Calculated properties

## rhombohedral Pb₃CdSe₂S₂ [R3m], (2,2) superlattice
PBEsol results
formation energy per atom: -0.5 eV atom⁻¹

## trigonal NbWSe₂Te₂ [P3m1]
PBE results
remark: doubtful: it includes the strain energy of another functional's geometry
formation energy per atom: -0.4 eV atom⁻¹

## rhombohedral InAlSbAs [R3m]
r2SCAN results
remark: doubtful: it includes the strain energy of another functional's geometry
formation energy per atom: -0.4 eV atom⁻¹

## monoclinic InGaNAs [Pc], (2,2) superlattice
MACE-MPA-0 (machine-learned potential) results
formation energy per atom: 0.0 eV atom⁻¹

## orthorhombic Nb₂MoWS₂Se₆ [Pmm2], (1,1) superlattice
r2SCAN results
remark: doubtful: it includes the strain energy of another functional's geometry
formation energy per atom: -0.9 eV atom⁻¹

## tetragonal YPtZn [I4mm]
PBE results
remark: doubtful: it includes the strain energy of another functional's geometry
formation energy per atom: -0.7 eV atom⁻¹

## tetragonal Zr₂GeSiO₈ [I4̄]
PBEsol results
remark: doubtful: it includes the strain energy of another functional's geometry
formation energy per atom: -2.9 eV atom⁻¹

## monoclinic ScInAlN₃ [Cm]
r2SCAN results
remark: doubtful: it includes the strain energy of another functional's geometry
formation energy per atom: -1.2 eV atom⁻¹

## cubic cesium cadmium tribromide
MS2 results
remark: doubtful: it includes the strain energy of another functional's geometry
formation energy per atom: -1.4 eV atom⁻¹
experiment: CsCdBr3 (P63/mmc): formation enthalpy = -743 kJ/mol (powder, 298.1 K, solution calorimetry)

## trigonal PtNi₂Cu [P3m1]
PBEsol results
formation energy per atom: 0.0 eV atom⁻¹

## orthorhombic Sc₂ZrAs₂Se₂ [Pmmm]
PBEsol results
formation energy per atom: -1.3 eV atom⁻¹

## VWSi2C4 [P3m1], 2 + 2 superlattice
PBE results
formation energy per atom: 0.2 eV atom⁻¹

## monoclinic ZrTiTa₂Si₃Ge [Pm], (1,1) superlattice
PET-MAD-S 1.6 (machine-learned potential) results
formation energy per atom: -0.4 eV atom⁻¹

## C15 CaAl2 [Fd-3m]
r2SCAN results
formation energy per atom: -0.4 eV atom⁻¹
experiment: formation enthalpy = -100 kJ/mol

## LaPd2Sb2 [P4/nmm]
PBE results
formation energy per atom: -0.9 eV atom⁻¹

## monoclinic Sn₂Ge₂SSeTe₂ [Pm], (2,2) superlattice
LDA results
remark: doubtful: it includes the strain energy of another functional's geometry
formation energy per atom: -0.2 eV atom⁻¹

## hafnium(IV) sulfide, ultrathin sheet
PET-MAD-S 1.6+D3(BJ) (machine-learned potential) results
formation energy per atom: -1.8 eV atom⁻¹

## orthorhombic HfZrTiSnO₈ [C222], (2,2) superlattice
PBEsol results
formation energy per atom: -3.0 eV atom⁻¹

## orthorhombic CaLaPbSn₅ [Pmm2], (3,3) superlattice
PBE results
remark: doubtful: it includes the strain energy of another functional's geometry
formation energy per atom: -0.4 eV atom⁻¹

## Ag2CoSn [Pm]
r2SCAN results
remark: doubtful: it includes the strain energy of another functional's geometry
formation energy per atom: 0.2 eV atom⁻¹

## PbZrO3 [P4mm]
r2SCAN results
remark: doubtful: it includes the strain energy of another functional's geometry
formation energy per atom: -2.8 eV atom⁻¹

## hexagonal Mg₂ZnCuO₄ [P6̄m2], (2,2) superlattice
SevenNet-0 (machine-learned potential) results
formation energy per atom: -1.8 eV atom⁻¹

## KNaAu2 [P4/mmm]
MACE-MPA-0 (machine-learned potential) results
formation energy per atom: -0.3 eV atom⁻¹

## orthorhombic PdCuSn₂ [Pmma]
r2SCAN results
remark: doubtful: it includes the strain energy of another functional's geometry
formation energy per atom: -0.2 eV atom⁻¹

## indium(II) sulfide, ultrathin sheet
PBE+D3 results
remark: doubtful: it includes the strain energy of another functional's geometry
formation energy per atom: -0.6 eV atom⁻¹

## In3GaTe2S2 [P3m1]
r²SCAN+D3(BJ) results
formation energy per atom: -0.5 eV atom⁻¹

## trigonal Be₂YNbSiGe [P3̄m1], (2,2) superlattice
optB88-vdW results
remark: doubtful: it includes the strain energy of another functional's geometry
formation energy per atom: -0.5 eV atom⁻¹

## monoclinic Zr₂PdPtSi₄ [Pm], (2,2) superlattice
PET-OMAD-S (machine-learned potential) results
formation energy per atom: -0.8 eV atom⁻¹

## AgCu3Ni2AlSn [Pmm2], 1 + 1 superlattice
r²SCAN+rVV10 results
remark: doubtful: it includes the strain energy of another functional's geometry
formation energy per atom: -0.1 eV atom⁻¹

## CdI2-type cobalt ditelluride
PBEsol results
formation energy per atom: -0.3 eV atom⁻¹
experiment: CoTe2 (Pnnm): formation enthalpy = -19.5 kcal/mol (measured at 603-723 K, corrected to 298 K with estimated heat capacity change, emf cell)

## In2AlGaSb2As2 [Pc], 2 + 2 superlattice
PET-OMAD-S (machine-learned potential) results
formation energy per atom: -0.2 eV atom⁻¹

## hexagonal MoWN₂ [P6̄m2], (2,2) superlattice
PET-OMat-S (machine-learned potential) results
formation energy per atom: -0.4 eV atom⁻¹